Calculated properties

Within PBE, a sheet of MoW3S8 is found to have a calculated band-gap energy of 1.7 eV.

anti-CdI2-type Ti2O (10-10) (d_slab = 10.3 Å) was studied in LDA, where its calculated band-gap energy equals 0.0 eV.

Within r²SCAN, WMoS2Se2 (Pm, No. 6) is found to have a calculated band-gap energy of 0.9 eV. In experiments on WMoS2Se2 (alloy, P63/mmc), the optical gap is 1.74 eV (nanostructure, UV-Vis absorbance).

A (001) film of FeCoNi (thickness ≈ 12 Å, indices referred to the ordered cell, Mo substituted for the outermost Fe) was studied in PBE, where its calculated band-gap energy equals 0.0 eV.

Sn2Ge2Te3S3 (P21, No. 4) was studied in GLLB-SC, where its calculated band-gap energy equals 0.6 eV.

Pt5Au3Ag2 (P1) was studied in PBE, where its calculated band-gap energy equals 0.0 eV.

Ag4Br3Cl (P-43m) was studied in PBE, where its calculated band-gap energy equals 1.1 eV.

Within PBEsol, SnSi4C5 (R3m, No. 160) is found to have a calculated band-gap energy of 0.7 eV.

Within LDA+U, VF2 (P42/mnm, No. 136) is found to have a calculated band-gap energy of 1.7 eV.

A sheet of InGa5S6 was studied in PW91, where its calculated band-gap energy equals 2.5 eV.

CsHF2 (I4/mcm) was studied in HSE06@PBE, where its calculated band-gap energy equals 8.8 eV.

Within HSE06@PBE, C (Fd-3m) is found to have a calculated band-gap energy of 5.2 eV. Measurements on C (Fd-3m) find a band gap of 5.47 eV (diamond).

TiGeO4 (Cmmm, No. 65) was studied in HSE06, where its calculated band-gap energy equals 2.9 eV.

A (001) film of MgS (about 10 Å thick) was studied in PBEsol, where its calculated band-gap energy equals 2.9 eV.

A (110) film of InPbTe2 (~13 Å slab cut parallel to {100} of the cubic parent structure, with Sn occupying the outermost Pb sites) was studied in PBEsol, where its calculated band-gap energy equals 0.0 eV.

The (11-20) surface of AgGaNBr (R3m) (10.0 Å film) was studied in r²SCAN, where its calculated band-gap energy equals 0.8 eV.

ZnCd3O4 (P-43m) was studied in HSE06, where its calculated band-gap energy equals 1.2 eV. Experimentally, ZnCd3O4 (alloy, Fm-3m) has an optical gap of 2.8 eV.

delafossite AgRhO2 (11-20) (d_slab = 9.3 Å) was studied in PBE (remark: doubtful: the gap is so narrow that the bands may be crossed or inverted), where its calculated band-gap energy equals 0.1 eV. Experimentally, AgRhO2 (R-3m) has an optical gap of 1.7 eV (the onset of absorption, at an unstated temperature, by diffuse reflectance, on a powder in KBr).

Within HSE06@PBE, a sheet of Bi3SbTe6 (Pm, No. 6) (3 monolayers) is found to have a calculated band-gap energy of 0.6 eV.

A sheet of CdPb2Br6 was studied in PBEsol, where its calculated band-gap energy equals 2.9 eV.

GaGeTe (R-3m) was studied in LDA, where its calculated band-gap energy equals 0.0 eV.

A sheet of alpha-SnSe (Pnma) (3 layers) was studied in HSEsol, where its calculated band-gap energy equals 1.1 eV. In experiments on SnSe (alpha phase monolayer, staggered black-phosphorus type, Pnma), the band gap is 2.12 eV (monolayer, film, 4.2 K, scanning tunneling spectroscopy).

InGa3Se2S2 (P3m1, No. 156) was studied in PBEsol+D3(BJ), where its calculated band-gap energy equals 0.7 eV.

Within optB88-vdW, orthorhombic ZnGeN2 (1 0 0) (Pna21, No. 33) (d_slab = 13.8 Å) is found to have a calculated band-gap energy of 1.0 eV. In experiments on bulk ZnGeN2 (orthorhombic, Pna21), the band gap is 3.3 eV (direct).